Simulation summary

CuMgO₂ (Pmn2₁) / SevenNet-0 (machine-learned potential) / volume: 12.0 Å³ per atom
InAu₃ (Pmmn) / PET-OMat-S (machine-learned potential) / volume: 18.9 Å³ per atom [experiment: volume = 17.98 Å³/atom (diffraction)]
Mg2SnO4 (Pbam) / SevenNet-0 (machine-learned potential) / volume: 11.5 Å³ per atom
Ge / GFN1-xTB (tight binding) / volume: 24.4 Å³ per atom [experiment: volume = 22.64 Å³/atom (298 K, diffraction)]
NbTaC₂ (R3̄m) / DFT-r2SCAN / volume: 11.2 Å³ per atom
Al₄TaTi (Amm2) / PET-OMat-S (machine-learned potential) / volume: 16.0 Å³ per atom
GaAl₃As₄ (P4̄3m) / GFN1-xTB (tight binding) / volume: 22.2 Å³ per atom
ZnHgSSe (R3m) / DFT-PBEsol / volume: 23.9 Å³ per atom
ZnCdSe₂ (Cm) / Stillinger-Weber (force field) / volume: 25.1 Å³ per atom
Ba2AlNbO6 (P4/mmm) / MACE-MPA-0 (machine-learned potential) / volume: 13.4 Å³ per atom
ZrGe (Pnma) / PET-OMat-S (machine-learned potential) / volume: 19.1 Å³ per atom
NbSSe (R3m) / r2SCAN+rVV10 / volume: 21.0 Å³ per atom